First-principles data

crystal & space group & case & expt. & theory & remark & result \\
\hline
Cs$_2$PdC$_2$ & #164 & - & volume 29.02 Å³/atom (diffraction) & PBEsol & - & atomic volume 28 A^3/atom \\
NiAl$_7$ & #139 & +3.6% biaxial strain in the (001) plane & - & MEAM (force field) & - & E$_{strained}$ − E$_{unstrained}$ 14.80 meV atom⁻¹; mean in-plane stress (negative in compression) 4.203 GPa \\
delafossite copper tantalum nitride & #166 & - & - & TPSS & doubtful: it includes the strain energy of another functional's geometry & formation enthalpy -0.5 eV/atom \\
δ-AuSn & #194 & - & - & CHGNet 0.3.0 (machine-learned potential) & - & lowest zone-center optical phonon frequency (negative if imaginary) 13.44 cm⁻¹ \\
Sn$_3$S$_2$Se$_4$ & #8 & - & - & LDA & - & harmonic average of the effective mass of holes over crystal directions 1.077 m_e \\
RbMnPBr & #9 & - & - & PBEsol & not the ground state & formation enthalpy -0.5 eV/atom \\
Na$_6$S$_5$O & #143 & - & - & PBEsol & - & atomic volume 21 A^3/atom \\
manganese monosulfide & #166 & on the lattice of MnSe & - & LDA & - & magnetization M 0.0 Bohr magnetons per atom \\
ordered WSe$_{1.25}$Te$_{0.75}$ & #156 & - & - & PBE+D3(BJ) & - & harmonic average of the effective mass of holes over crystal directions 0.992 m_e \\
ordered Ga$_{0.5}$Al$_{0.5}$N & #33 & - & - & LDA & - & calculated E$_g$^dir 3.160 eV \\
BaBiO$_2$Br & #107 & +1% uniaxial strain along [110] & - & PBEsol & - & calculated bandgap 1.7 eV \\
ScInAl2N4 & I-4 & +1.2% uniaxial strain along [001] & - & PBE & - & calculated bandgap 2.6 eV \\
BiAlO$_3$ & #160 & +3% biaxial strain in the (0001) plane & - & PBE+D3(BJ) & - & harmonic average of the effective mass of holes over crystal directions 1.413 m_e; E$_{strained}$ − E$_{unstrained}$ 20.86 meV atom⁻¹; mean in-plane stress (negative in compression) 9.726 GPa \\
Pb$_3$Sn$_2$Se$_2$Te$_3$ & #107 & - & - & PBE & without LO-TO splitting & highest phonon wavenumber at q = 0 (without LO–TO splitting) 139 cm⁻¹ \\
TiWO$_5$ & #6 & -3.6% uniaxial strain along [001] & - & PET-MAD-S 1.6 (machine-learned potential) & - & E$_{strained}$ − E$_{unstrained}$ 6.283 meV atom⁻¹; σ$_{uniaxial}$ (tensile > 0) -5.146 GPa \\
MgB$_2$I$_8$ & #164 & - & - & optB88-vdW & - & harmonic average of the effective mass of holes over crystal directions 1.341 m_e \\
NiCuAl$_3$ & #164 & - & - & PBE & - & formation enthalpy -0.4 eV/atom \\
HfNbTi$_2$O$_8$ & #6 & - & - & PBEsol & doubtful: it includes the strain energy of another functional's geometry & formation enthalpy -3.1 eV/atom \\
zinc silicon nitride & #160 & - & - & PBEsol & - & harmonic average of the effective mass of holes over crystal directions 0.560 m_e; isotropic shear modulus μ (Hill approximation) 93.26 GPa; E$_{VRH}$ 239.6 GPa; stiffness matrix element C11 336.2 GPa; stiffness matrix element C12 121.8 GPa \\
WTiC & R3m & - & - & vdW-DF & doubtful: it includes the strain energy of another functional's geometry & formation enthalpy -0.4 eV/atom \\
Ba2CoCuO6 & P-3m1 & - & - & PBEsol & doubtful & magnetization M 0.0 Bohr magnetons per atom \\
Ga4TeSeS2 & P3m1 & - & - & MACE-MPA-0+D3(BJ) (machine-learned potential) & - & isotropic shear modulus μ (Hill approximation) 15.15 GPa; E$_{VRH}$ 38.57 GPa; stiffness matrix element C11 70.53 GPa; stiffness matrix element C12 22.88 GPa; stiffness matrix element C13 15.68 GPa; stiffness matrix element C33 30.15 GPa \\
iridium dioxide & #136 & - & volume 10.68 Å³/atom (diffraction) & PBE & - & atomic volume 11 A^3/atom \\
Al$_2$PBi & #156 & - & - & PBEsol & - & formation enthalpy -0.1 eV/atom \\